Calculated properties

LDA run on CsCdAs (space group P4/nmm, #129) (remark: doubtful: it includes the strain energy of another functional's geometry) finished: E_form = -0.5 eV per atom
HISS run on MgZn3S2Se2 (space group Pm, #6) finished: computed Eg (direct) = 3.417 eV
optB88-vdW run on RbK2I3 (space group P-3m1) finished: atomic volume = 45 Å³ per atom
HSE03 run on Te (space group P3121), +1.5% shear strain between [0001] and [1-100] finished: computed bandgap = 0.7 eV; vs measured: unstrained Te (P3121): band gap 0.32 eV (300 K, direct)
r2SCAN run on BaLu2S4 (space group Fd-3m, #227) finished: directionally averaged hole effective mass (harmonic mean) = 0.908 m₀
LDA run on In3PAs2 (space group I-4m2, #119) (remark: without LO-TO splitting) finished: ω_max(Γ) = 307 1/cm
r2SCAN run on NiRu (space group P4/mmm, #123) (remark: without LO-TO splitting) finished: ω_max(Γ) = 234 1/cm
PET-MAD-S 1.6 (machine-learned potential) run on K5H4F (space group C2/m, #12) finished: bulk modulus B0 = 17 GPa
HSE12s run on TaZrWSi6 (space group Fmm2, #42) finished: computed bandgap = 0.0 eV
PBEsol run on chalcopyrite magnesium germanium phosphide finished: atomic volume = 22 Å³ per atom
PBEsol run on CsRbOsO2F4 (space group Cm, #8), (001) biaxial strain, ε∥ = +3%, ε⊥ = 0 (remark: doubtful) finished: direction-averaged optical dielectric constant = 2.589, static refractive index n(0) averaged over directions = 1.609
HSE06 run on GdY3Ir6Ga2 (space group R3m) finished: atomic volume = 18 Å³ per atom
r2SCAN+SOC run on NiAs-type magnesium selenide finished: computed bandgap = 3.0 eV; vs measured: MgSe (zinc blende, F-43m): band gap 4.05 eV (300 K)
r2SCAN run on Ti5Cu (space group P4/mmm, #123) finished: phonon-limited in-plane resistivity ρab at room temperature = 68.25 μΩ·cm, c-axis electron-phonon resistivity at room temperature = 79.56 μΩ·cm, dimensionless electron–phonon coupling λel-ph = 0.791, electron mean free path (EMFP) at room temperature = 1.986 nm
HSE06 run on Mg3ZnTe4 (space group Cm, #8) finished: computed bandgap = 2.6 eV
HSEsol run on RhPd3Zn4 (space group P4/mmm, #123) (remark: without LO-TO splitting) finished: ω_max(Γ) = 242 1/cm
PET-OMat-S (machine-learned potential) run on costibite cobalt antimony sulfide (space group Pmn21, #31) finished: E_form = -0.4 eV per atom
PBEsol run on Na2CdS2 (space group P3m1, #156) finished: bulk modulus B0 = 34 GPa
HSE06 run on Ti2Cr3Mo (space group R-3m, #166) finished: N(E) within ~0.4 eV of EF = 0.428 states/eV per atom, GH = 73.55 GPa, Young's modulus E in the Hill approximation = 198.6 GPa, highest phonon frequency at q = 0 for the cell used in the calculation = 399.4 1/cm, E_mix (ref. TiCr2 and TiMo2, both Fd-3m) = 28.09 meV/atom, Poisson's ratio (Voigt–Reuss–Hill average) = 0.350
r2SCAN run on Au5Cu (space group P4/mmm, #123) finished: phonon-limited in-plane resistivity ρab at room temperature = 3.179 μΩ·cm, c-axis electron-phonon resistivity at room temperature = 3.480 μΩ·cm, dimensionless electron–phonon coupling λel-ph = 0.222, electron mean free path (EMFP) at room temperature = 27.64 nm
MACE-MPA-0 (machine-learned potential) run on MgIn3 (space group Pm-3m, #221) finished: atomic volume = 25 Å³ per atom
PBEsol run on La2CdCu (space group Amm2) finished: frequency of the lowest Γ-point optical mode (negative values denote imaginary frequencies) = 63.06 1/cm
HSE06 run on Hf2Nb7 (space group C2/m, #12) finished: atomic volume = 19 Å³ per atom
WC run on In3Al2PAs4 (space group R3m, #160) finished: electron effective mass = 0.05 m₀
PBEsol run on BaMg2AgSi (space group I4mm, #107) finished: in-plane ρλ product = 19.19 10⁻¹⁶ Ω m², out-of-plane (c-axis) ρλ product = 17.60 10⁻¹⁶ Ω m², Poisson's ratio (Voigt–Reuss–Hill average) = 0.258, longitudinal sound velocity vl (polycrystalline) = 4.424 km/s, transverse sound velocity vt of the polycrystalline aggregate = 2.527 km/s, elastic-constant Debye temperature TD = 288.3 K
PBEsol run on CuRh3 (space group I4/mmm, #139), lattice parameters set to IrRh3 values finished: bulk resistivity at room temperature = 15 μΩ·cm
DD-RSH-CAM+SOC run on LaNaOTe (space group P4/nmm, #129), lattice parameters set to LaNaOSe values finished: computed Eg (direct) = 3.350 eV
PBEsol run on MoZn3 (space group P4/mmm) finished: frequency of the lowest Γ-point optical mode (negative values denote imaginary frequencies) = 82.52 1/cm
r2SCAN run on SrRuTeO6 (space group P312, #149), at 5 gigapascals finished: frequency of the lowest Γ-point optical mode (negative values denote imaginary frequencies) = 135.5 1/cm
vdW-DF-cx run on MnFe2Si (space group Fm-3m, #225) finished: atomic volume = 11 Å³ per atom; vs measured: volume 10.92 Å³/atom (diffraction)
PBEsol run on BaVNiP2 (space group I-4m2, #119), -0.8% isotropic strain within the (110) plane finished: net magnetic moment μ = 0.2 Bohr magnetons per atom
BEEF-vdW run on InAl2BSb4 (space group Amm2, #38) finished: computed bandgap = 0.0 eV